perovskite KZnF3 in Pm-3m was studied in DFT-LDA, where its volume equals 13 Å^3/atom. When KZnF3 (Pm-3m) is measured, the volume is 13.29 Å³/atom (diffraction).
Within PBE0, sodium ditungstate (Na2W2O7) in No. 64 is found to have a high-frequency relative permittivity of 2.91.
Within DFT (PBE), Na2Ti6O13 in C2/m is found to have an E_form of -2.9 eV/atom. Experiment gives Na2Ti6O13 (C2/m) a formation enthalpy of -6320 kJ/mol, or -3.12 eV/atom (powder, 298.15 K, hydrofluoric acid solution calorimetry).
Within DFT (PBEsol), Dy4GaSbS9 in Aea2 is found to have a unit cell dimension a of 13.341 Å, a length of lattice vector b of 13.605 Å and a lattice parameter c of 13.904 Å. Measurements on Dy4GaSbS9 (Aea2) find a = 13.476, b = 13.81, c = 14.011 Å (293 K, diffraction, on the paper's own axes).
Within HSEsol, orthorhombic indium vanadate is found to have a volume of 13 Å^3/atom. Experiment gives InVO4 (Cmcm) a volume of 13.53 Å³/atom (diffraction).
Within DFT (PBE), CsCl-type IrAl is found to have an E_form of -0.9 eV/atom. Experiment gives it a formation enthalpy of -185.5 kJ/mol (powder, direct synthesis calorimetry).
Within SCAN, rock-salt ZrN in Fm-3m is found to have a unit cell dimension a of 4.584 Å. Experiment gives it a = 4.577 Å (fcc).
Within r2SCANh, zinc-blende ZnSe is found to have a bulk elastic modulus of 66 GPa. As measured, it has a bulk modulus of 62.4 GPa.
siderite (iron carbonate) in No. 167 was studied in r2SCAN+D3 (remark: D3 may have made this false), where its E_form equals -1.5 eV/atom. In experiments on it, the formation enthalpy is -740.57 kJ/mol (siderite, 298 K).
Within revTPSS, empressite (AgTe) (remark: it relaxed far from the starting structure) is found to have a volume of 25 Å^3/atom. In the lab, it shows a volume of 25.74 Å³/atom (diffraction).
Within r2SCAN+D3, half-Heusler LuPtBi is found to have a longitudinal sound velocity of 3.59 km s⁻¹, a shear wave velocity of 1.90 km s⁻¹ and a θD of 220 K. Measurements on it find a Debye temperature of 190 K (cubic half-Heusler, calorimetric, specific heat).
lithium nitride (Li3N) in No. 191 was studied in B3LYP, where its computed band-gap energy equals 2.7 eV. When Li3N (P6/mmm) is measured, the band gap is 2.2 eV (300 K).
Within DFT-LDA, BaNd2CuO5 in P4/mbm (remark: of the electrons alone, at long wavelengths) is found to have a RI of 2.42 and a birefringence magnitude of 0.152.
B2 HfCo in Pm-3m was studied in r2SCANh, where its unit cell dimension a equals 3.188 Å. In the lab, it shows a = 3.165 Å (primitive cubic, powder, mechanically alloyed).
Within r2SCAN+D3, nickel phosphorus trisulfide (NiPS3) in No. 12 is found to have a volume of 18 Å^3/atom.
hcp Mg in P63/mmc was studied in r2SCAN+rVV10 (remark: the same as without the splitting, since it has no polar mode), where its highest zone-centre mode frequency (LO/TO splitting included) equals 266 cm^-1.
Within HSE06 hybrid DFT, CoGa2O4 in Imma is found to have a computed band-gap energy of 2.6 eV. Experiment gives CoGa2O4 (Fd-3m) an optical gap of 3.55 eV (single crystal, melt-grown bulk, ellipsometry).
the thallium mercury telluride Tl2Hg3Te4 in No. 15 was studied in DFT (PBE), where its unit cell dimension a equals 13.275 Å, its length of lattice vector b equals 7.441 Å, its lattice parameter c equals 14.571 Å and its unit cell parameter beta equals 117.39 deg.
PrNi in Cmcm was studied in optB86b-vdW, where its volume equals 22 Å^3/atom. Measurements on it find a volume of 22.06 Å³/atom (diffraction).
Within PBE0, KBaB5O9 in No. 14 (r2SCAN-optimized structure) is found to have a computed band-gap energy of 7.6 eV.
Within DFT (PBE), weissbergite (TlSbS2) in P-1 is found to have an E_form of -0.3 eV/atom.
Within MACE-MPA-0 (a learned potential that was trained on PBE), at its own relaxed structure and not DFT's, phenacite-type germanium nitride is found to have a volume of 13 Å^3/atom.
Within G0W0@r2SCAN, beta-cadmium tellurite (r2SCAN-optimized structure) is found to have a computed band-gap energy of 4.3 eV. Experimentally, CdTeO3 (phase not stated) has a band gap of 3.9 eV (direct).
double perovskite Ba2YbTaO6 was studied in r2SCAN meta-GGA, where its E_coh equals 6.49 eV/atom.